Calculated properties

* YNbO₄ (No. 13), biaxially strained by +2% in the (010) plane: GW (G0W0@PBE) calculated VBM–CBM gap 5.03 eV [experiment: unstrained YNbO4 (C2/c): band gap 4.4 eV (transmittance)]
* Li₂VSe₂ (No. 42), biaxially strained by +2% in the (001) plane: PET-OMat-S (machine-learned potential) V/N 21.2 Å³/atom
* InTe (No. 12): revPBE+D3(BJ) (remark: doubtful: it relaxed to a cell whose proportions differ from the given one's by over 8%; without LO-TO splitting) highest-frequency Γ mode without LO–TO splitting 182 cm-1
* ordered ZnSnS₁.₅Se₀.₅ (No. 6): DFT-PBEsol calculated density 5.355 g/cm^3, average distance from each atom to its closest neighbor 2.523 Å, lattice parameter along the a axis 6.961 Å, cell parameter along the b axis 3.727 Å, lattice parameter c 7.070 Å, conventional unit-cell parameter β 113.3 deg
* PbSrHfSnO₆ (No. 47): HSE06@PBE calculated min. direct gap 4.733 eV
* Bi₂O₂Se (No. 139), P = 4.5 GPa: DFT-PBE wavenumber of the lowest-lying optical phonon at the Brillouin zone centre (negative if imaginary) 64.31 cm-1
* Zr₃SiO₄ (No. 44): DFT-PBE average DOS within approximately ±0.2 eV of the Fermi level 0.389 states/eV per atom
* LiBiO₃ (No. 167): SevenNet-l3i5 (machine-learned potential) V/N 12.6 Å³/atom